Simulation summary

Al4TeSe2S in P3m1 was studied in PBE+D3(BJ), where its formation energy equals -0.6 eV per atom.
Within DFT-PBEsol, Ga3SbN4 in Cm (remark: without LO-TO splitting) is found to have a highest-frequency Γ mode without LO–TO splitting of 699 cm-1.
Within AM05, trigonal Mg4SSe2Te in P3m1 (remark: doubtful: it includes the strain energy of another functional's geometry) is found to have a formation energy of -1.1 eV per atom.
Within HSE06@PBE, monoclinic TaNbO5 in P21/m (ε = -3.6% along [010], all other strain components zero) is found to have a computed minimum direct band gap of 4.862 eV.
Within DFT-PBE, trigonal CoAg2Al3 in P3m1 (under uniaxial strain of -3% in the [1-100] direction) is found to have a ⟨ε⊥⟩ of 1.147 %.
Within PET-MAD-S 1.6+D3(BJ) (machine-learned potential), an atomically thin sheet of Sb2SSeI2 (under an in-plane biaxial strain of -1.5%) is found to have an E_strain of 1.307 meV atom⁻¹ and an avg. in-plane σ2D (tension > 0) of -0.470 N/m.
Within rVV10, ScBN2 in Pmma is found to have a formation energy of -0.9 eV per atom.
Within PET-OMat-S (machine-learned potential), rhombohedral HfCrCSi in R3m is found to have a volume of 13 Å^3/atom.
Within DFT (LDA), hexagonal MgS in P63mc (under biaxial strain of +2.4% in the (0001) plane, other dimensions fixed) is found to have an average nearest-neighbor distance of 2.457 angstrom, a shortest Mg nearest-neighbour distance of 2.452 angstrom and a longest Mg bond length in the first coordination shell of 2.470 angstrom.
δ1-MoN ((0001)-plane biaxial strain: +1.5%) was studied in DFT-PBEsol (remark: without LO-TO splitting), where its highest-frequency Γ mode without LO–TO splitting equals 488 cm-1.
Within DFT-PBE, hexagonal CsLaTi2Te6 in P-6m2 is found to have an average DOS within approximately ±0.2 eV of the Fermi level of 0.520 states/eV per atom.
Within DFT-PBE, orthorhombic Al3PAs2 in Imm2 (under uniaxial strain of -1% in the [100] direction) is found to have a volume of 22 Å^3/atom.
Within DFT-PBE, monoclinic HfNbIr2O8 in C2/m (ε = +2% along [001], all other strain components zero) is found to have an average DOS within approximately ±0.4 eV of the Fermi level of 0.320 states/eV per atom, an E_strain of 3.703 meV atom⁻¹ and a uniaxial stress (tension positive) of 5.478 GPa.
orthorhombic NbW2MoS8 in Pmm2 (under biaxial strain of +3% in the (010) plane, other dimensions fixed) was studied in GFN1-xTB (tight binding), where its average DOS within approximately ±0.4 eV of the Fermi level equals 0.345 states/eV per atom, its E_strain equals 18.82 meV atom⁻¹ and its average in-plane stress (tensile positive) equals 5.419 GPa.
Within rVV10, hexagonal MnBi in P63/mmc ((0001)-plane biaxial strain: -1.2%) is found to have an average DOS within approximately ±0.2 eV of the Fermi level of 0.488 states/eV per atom, an average electron speed at the Fermi level of 5.455 10⁵ m/s, a spin polarization around the Fermi energy of 2.44 %, a largest atomic spin magnetic moment of 3.437 μB and an average in-plane stress (tensile positive) of -1.162 GPa. Experimentally, unstrained MnBi (P63/mmc) has an ordered moment of 3.5 μB (single crystal, for Mn, 300 K, single-crystal neutron diffraction).
Within DFT (LDA), tiemannite (HgSe) (under biaxial strain of +2.4% in the (001) plane, other dimensions fixed) is found to have an E_strain of 11.14 meV atom⁻¹ and an average in-plane stress (tensile positive) of 2.527 GPa.
Within HSE06@PBE, rhombohedral AlInN2 in R3m (under biaxial strain of +2% in the (0001) plane, other dimensions fixed) is found to have a computed minimum direct band gap of 1.813 eV. When Al0.5In0.5N (alloy, wurtzite, P63mc) is measured, the optical gap is 2.56 eV (film, sputtered on sapphire, degenerate n-type 10^20-10^21 cm-3, Burstein-Moss shifted).
Within DFT-PBEsol, Al5Sb4As in R3m is found to have a formation energy of -0.2 eV per atom.
Within PBE+D3, rhombohedral Bi2Te3 in R-3m is found to have a lowest zone-centre optic mode frequency (negative when imaginary) of 40.28 cm-1.
Within PBE+D3, cubic NaBiSe2 in Fd-3m is found to have an energy difference ΔE with respect to the R-3m ordered configuration of 0.540 meV atom⁻¹.
Al4PAs3 in R3m (+3% biaxial strain in the (0001) plane) was studied in AM05, where its volume equals 23 Å^3/atom.
tetragonal NaAg2PS4 in P-42c was studied in PBE+D4, where its volume equals 22 Å^3/atom.
HfNbTi2O8 in Pmmm (-3.6% biaxial strain in the (001) plane, other dimensions held) was studied in MACE-MPA-0 (machine-learned potential), where its E_strain equals 57.33 meV atom⁻¹ and its average in-plane stress (tensile positive) equals -24.16 GPa.
monoclinic GeSiO4 in P21 (under uniaxial strain of +1% in the [100] direction) was studied in DFT-PBE, where its E_strain equals 0.181 meV atom⁻¹ and its uniaxial stress (tension positive) equals 0.576 GPa.
Within DFT-PBE, tetragonal LaCuOSe in P4/nmm ((001)-plane biaxial strain: +1%) (remark: without LO-TO splitting) is found to have a highest-frequency Γ mode without LO–TO splitting of 414 cm-1.
Within DFT (LDA), orthorhombic CuBiSCl2 in Cmcm (under uniaxial strain of +1% in the [100] direction) (remark: doubtful) is found to have a hole effective mass (harmonic mean over directions) of 1.018 m0.
Within vdW-DF-cx, trigonal TaSnPtS6 in P3m1 is found to have an average DOS within approximately ±0.2 eV of the Fermi level of 0.235 states/eV per atom.
Within PET-OMat-S (machine-learned potential), fluorite-type Al2Cu (remark: without LO-TO splitting) is found to have a highest-frequency Γ mode without LO–TO splitting of 272 cm-1.
Within DFT-PBEsol, tetragonal Ge2SiN4 in I-42d ((001)-plane biaxial strain: -1%) is found to have an a-axis lattice constant of 6.668 angstrom, a lattice constant c of 6.690 angstrom, a D_calc of 5.123 g cm⁻³, an average nearest-neighbor distance of 1.770 angstrom, a shortest Ge nearest-neighbour distance of 1.843 angstrom and a longest Ge bond length in the first coordination shell of 1.846 angstrom.
tetragonal NaScZr2O6 in I-42m was studied in DFT-PBE, where its hole effective mass (harmonic mean over directions) equals 1.299 m0.
Within MACE-MPA-0 (machine-learned potential), cubic AuZnAl in F-43m is found to have a Voigt–Reuss–Hill shear modulus of 16.95 GPa, an E_VRH of 47.73 GPa, a stiffness matrix element C11 of 98.96 GPa, a stiffness matrix element C12 of 80.38 GPa, a stiffness matrix element C44 of 25.33 GPa and a Voigt-Reuss-Hill Poisson ratio ν_VRH of 0.408.
Within DFT-PBE, trigonal TiSiC2 in P3m1 (lattice fixed to that of HfSiC2) is found to have a computed minimum direct band gap of 1.379 eV.